DFT results

formula; symmetry; case; method; result; observed
TaMoRuPt; Pmmm, #47; -; PET-MAD-S 1.6 (machine-learned potential); formation energy -0.38 eV per atom; -
Ge2HfO4; P42/mbc, #135; -; MACE-MPA-0 (machine-learned potential); "c44 21.02 GPa; isotropic Poisson ratio (VRH) 0.333"; -
V2BC; Amm2, #38; with the lattice vectors of Ti2BC; PBEsol+DMFT; "largest screened d-shell local moment in the paramagnetic phase 0.174 μ_B; maximum instantaneous local moment of a d shell 1.823 μ_B; quasi-particle mass in units of the bare band mass 1.257"; -
TiSe; Pnma; -; r²SCAN+D3(BJ)-ATM+SOC; V/N 17.3 A^3/atom; volume = 17.56 Å³/atom (diffraction)
BaAu2AgZn2; C2/m, #12; -; PET-OMat-S (machine-learned potential); maximum zone-centre vibrational frequency of the computational cell 163.4 cm-1; -
Ba2CuNiO4; C2/m; -2% biaxial strain in the (001) plane; r²SCAN; magnetic moment per atom 0.12 μB per atom; -
AgTlTe; P-6m2; -; PET-OMat-S (machine-learned potential); formation energy -0.22 eV per atom; AgTlTe (Pnma): formation enthalpy = -63.59 kJ/mol (298 K, EMF)
TiAs2O6Cl2; P-3, #147; -; SevenNet-0+D3(BJ) (machine-learned potential); lowest Γ-point phonon frequency excluding acoustic modes (imaginary reported as negative) 69.45 cm-1; -